Simulation summary

AlGaInP$_{3}$ (space group P3m1)
functional: DFT-PBEsol
computed band gap: 1.08 eV

Ge$_{4}$InBiSb$_{2}$Te$_{10}$ (space group Pm)
functional: PBE0@PBE
computed band gap: 1.14 eV

CeB$_{6}$ (space group Pm-3m), (111) face, d$_{slab}$ = 7.1 Å
functional: DFT-PBEsol
computed band gap: 0.00 eV

HfO$_{2}$ (space group P4$_{2}$/nmc), (100) face, d$_{slab}$ = 7.2 Å
functional: HSE06@PBE
computed band gap: 5.59 eV
experiment: bulk HfO2 (amorphous): band gap 5.7 eV (electron energy loss spectroscopy)

Sn$_{2}$Ge$_{2}$H, atomically thin sheet, F-terminated in place of the outermost H
functional: PBE+D3(BJ)
computed band gap: 0.00 eV

rock-salt ScN
functional: r2SCAN+D3(BJ)
computed band gap: 0.31 eV
experiment: band gap 0.9 eV

ordered AlAs$_{0.75}$Sb$_{0.25}$ (space group Cm), (010) face, d$_{slab}$ = 8.2 Å
functional: DFT-r2SCAN
computed band gap: 1.36 eV

Na2Bi2S3Te (space group Cm)
functional: DFT-PBE
computed band gap: 1.10 eV

WMoS3Se (space group Pm), sheet, 2 layers
functional: HSEsol
computed band gap: 1.57 eV

ordered Ga$_{0.5}$Al$_{0.5}$Sb (space group Cm), (010) face, d$_{slab}$ = 11.0 Å
functional: DFT-PBEsol
computed band gap: 0.00 eV

WSSe (space group P-3m1), atomically thin sheet, 1 ML
functional: DFT-HSE06
computed band gap: 2.41 eV
experiment: WSSe (P3m1): optical gap 1.89 eV (film, 1 layer, 4 K, reflectance contrast and photoluminescence)

Li$_{2}$CN$_{2}$ (space group I4/mmm), (100) face, d$_{slab}$ = 3.7 Å
functional: PBE0@PBE
computed band gap: 5.27 eV

CuSe (space group Pmmn), atomically thin sheet, 1 ML
functional: PBE+D3(BJ)
computed band gap: 0.00 eV

ZrSiC$_{2}$ (space group P6$_{3}$mc), (11-20) face, d$_{slab}$ = 8.2 Å
functional: HSE06@PBE
computed band gap: 1.66 eV

Cd3Hg2S4Se (space group R3m), (11-20) surface, 6.4 Å film
functional: DFT-PBE
computed band gap: 1.27 eV

MgInAl2Si2 (space group Pmn21), (100) surface, 6.0 Å film
functional: DFT-PBE
computed band gap: 0.00 eV